Calculated properties

GAM gives MgPbP2 in I-42d a single-crystal elastic constant C13 of 36.23 GPa, a single-crystal elastic constant C33 of 71.77 GPa, a single-crystal elastic constant C44 of 36.69 GPa, a Poisson's ratio (Hill) of 0.263, a speed of sound (longitudinal, polycrystalline) of 4.298 km/s and a polycrystalline shear wave velocity of 2.439 km/s.
DFT (r2SCAN) gives GaAl2P3 in I-4m2, tetragonal (+2% biaxial strain in the (001) plane) an atomic volume of 21 Å³/atom.
hybrid DFT (HSE06) gives MgAuAgIn in F-43m, cubic a formation energy from the elements of -0.3 eV/atom.
DFT (LDA) predicts that VRh in Cmmm, orthorhombic (+1.6% uniaxial strain along [001]) has an atomic volume of 13 Å³/atom. When unstrained VRh (P4/mmm) is measured, the volume is 13.58 Å³/atom (diffraction).